Q: What does r²SCAN+rVV10 give for NbIBr$_{3}$ (space group Immm)?
A: The volume is 31.3 Å^3/atom.

Task: estimate the r²SCAN result for SrAg$_{3}$In$_{2}$ (space group P6/mmm) (spin-unpolarized).
Answer: volume 23.5 Å^3/atom

Q: What does r²SCAN give for Sr$_{2}$FeRuO$_{6}$ (space group C2/m)?
A: The volume is 12.0 Å^3/atom.

Task: estimate the HSEsol result for Na2CdSiS4 (space group I-4).
Answer: volume 23.7 Å^3/atom

Task: estimate the r²SCAN result for MoReN (space group P-6m2).
Answer: volume 11.7 Å^3/atom

Task: estimate the PBE result for MgF$_{2}$ (magnesium difluoride) (space group P6$_{3}$/mmc).
Answer: volume 34.7 Å^3/atom
In experiments on MgF2 (P42/mnm), the volume is 10.73 Å³/atom (diffraction).

Q: What does r²SCAN+rVV10 give for BaGdThAs$_{3}$ (space group P3m1)?
A: The volume is 29.5 Å^3/atom.

Q: What does r²SCAN give for Ba$_{2}$YbReO$_{6}$ (space group Fm$\bar{3}$m)?
A: The volume is 14.5 Å^3/atom.

Task: estimate the PBE+U result for LiMgVF$_{7}$ (space group C222$_{1}$).
Answer: volume 11.7 Å^3/atom

Task: estimate the r²SCAN result for Li$_{4}$MnO$_{3}$ (space group I$\bar{4}$m2).
Answer: volume 9.2 Å^3/atom

Q: What does PBE give for Cr$_{3}$FeB$_{2}$ (space group Fdd2) (spin-unpolarized)?
A: The volume is 9.2 Å^3/atom.

Q: What does r²SCAN give for Ni3ZnB2 (space group P6222)?
A: The volume is 9.5 Å^3/atom.
As measured, Ni3ZnB2 (C2/m) has a volume of 9.49 Å³/atom (293 K, diffraction).

Task: estimate the r²SCAN result for Sr$_{2}$MgP$_{2}$ (space group Cmc2$_{1}$).
Answer: volume 26.9 Å^3/atom

Task: estimate the r²SCAN+rVV10 result for SnTe (space group R3m).
Answer: volume 31.9 Å^3/atom
Experimentally, SnTe (Fm-3m) has a volume of 31.55 Å³/atom (diffraction).

Q: What does r²SCAN give for LuCoGaGe (space group Cmcm)?
A: The volume is 17.0 Å^3/atom.

Q: What does PBE give for cubic LaCuO$_{3}$?
A: The volume is 11.6 Å^3/atom.
Measurements on LaCuO3 (P4/mmm) find a volume of 11.59 Å³/atom (diffraction).